A 2D form of Hf1 S2 (R-3m, #166) (2 layers) was studied in HSEsol, where its calculated smallest direct gap equals 2.874 eV and its hole mass (harmonic mean over directions) equals 0.251 m_e.
Cd2 Hg1 Se1 Te2 (Cmc2_1, #36) was studied in HSE12, where its calculated smallest direct gap equals 1.247 eV.
a Cu2 O5 Sr3(0 1 0) slab (Immm, #71) (7.8 Å film) was studied in DFT-HSE06, where its calculated smallest direct gap equals 0.886 eV.
Within MVS, the (100) surface of IrBiS (Pca21) (9.2 Å film) is found to have a calculated smallest direct gap of 0.364 eV.
Within DFT (LDA), a 2D form of P (P-3m1, #164) (1 layer) is found to have a calculated smallest direct gap of 2.118 eV. Experimentally, P (Cmce) has an optical gap of 0.83 eV (nanostructure, 3 layers, 77 K, polarised reflectance).
an ordered K0.4Li0.6Br(0 1 0) slab (C2/m, #12) (6.3 Å film) was studied in DFT-HSE06, where its calculated smallest direct gap equals 4.948 eV.
Within DFT-HSE06, the (010) surface of Ba3In2As4 (C2/m) (8.8 Å film) is found to have a calculated smallest direct gap of 1.015 eV.
Within DFT (LDA), an O1 Zn1(1 0 0) slab (I4/m, #87) (8.2 Å film) is found to have a calculated smallest direct gap of 1.507 eV. As measured, bulk O1 Zn1 (hexagonal, P63mc) has a band gap of 3.3 eV.